## CsCl-type YIr
TPSS results
volume per atom: 19.9 Å3/atom
expt.: volume = 19.65 Å³/atom (diffraction)

## tetragonal lanthanum dicarbide, (001)-plane biaxial strain: +2%
GGA-PBEsol results
relative change in the (001) interplanar spacing: -0.258 %